Calculated properties

## Bi3InS6 [Cmc21]
DD-RSH-CAM results
calculated width of the largest electronic gap close to EF: 2.143 eV
calculated HOMO-LUMO gap: 2.143 eV

## O6OsRuSr [P312]
DFT (r2SCAN) results
remark: doubtful
calculated width of the largest electronic gap close to EF: 0.366 eV
calculated HOMO-LUMO gap: 0.366 eV

## F7Na2NiV [Imma]
HISS results
remark: not the ground state
calculated width of the largest electronic gap close to EF: 5.061 eV
calculated HOMO-LUMO gap: 5.061 eV
maximum site-projected spin moment: 1.815 μ_B

## VSn3S6Se2 [Cm], neutral Sn vacancy (next to 4 S and 2 Se), 24-atom cell
hybrid DFT (HSE06) results
calculated width of the largest electronic gap close to EF: 1.163 eV
calculated HOMO-LUMO gap: 1.163 eV
M_tot per cell: 0.000 μ_B
maximum site-projected spin moment: 0.659 μ_B

## wurtz-stannite Cu2MgS4Si, Cd on the Mg site, substituted fraction x = 1/4
hybrid DFT (HSE06) results
calculated width of the largest electronic gap close to EF: 2.868 eV
calculated HOMO-LUMO gap: 2.868 eV
expt.: undoped Cu2MgS4Si (Pmn21): optical gap = 3.2 eV (at an unstated temperature, by diffuse reflectance)

## AgS2Y [P2/m]
hybrid DFT (HSE06) results
calculated width of the largest electronic gap close to EF: 2.807 eV
calculated HOMO-LUMO gap: 2.807 eV

## NaBaHgSb [F-43m], neutral Hg vacancy, 32-atom cell
HLE17 results
calculated width of the largest electronic gap close to EF: 1.326 eV
calculated HOMO-LUMO gap: 1.326 eV

## Pb3S3Se2Sn2 [Cm]
LAK results
remark: doubtful: the cell's symmetry or starting geometry may have kept it from a lower structure
calculated width of the largest electronic gap close to EF: 0.519 eV
calculated HOMO-LUMO gap: 0.519 eV

## HfO3Sr [Cmcm], Ca on the Sr site (4-fold site), substituted fraction x = 1/8
DFT (LDA) results
calculated width of the largest electronic gap close to EF: 3.849 eV
calculated HOMO-LUMO gap: 3.849 eV
expt.: undoped HfO3Sr (cubic perovskite, Pm-3m): band gap = 6.1 eV

## CaF4H2 [Fddd]
DD-PBE0 results
calculated width of the largest electronic gap close to EF: 13.59 eV
calculated HOMO-LUMO gap: 13.59 eV

## LiCoC4O4 [P-43m], Rh substituting for Co, 1 in 4
hybrid DFT (HSE06) results
calculated width of the largest electronic gap close to EF: 5.010 eV
calculated HOMO-LUMO gap: 5.010 eV

## Br2Cl4Fr2Po [I4/mmm], neutral vacant Po site, calculated in a cell of 36 atoms
B1WC results
remark: doubtful: the cell's symmetry or starting geometry may have kept it from a lower structure
calculated width of the largest electronic gap close to EF: 1.589 eV
M_tot per cell: 2 μ_B
maximum site-projected spin moment: 0.309 μ_B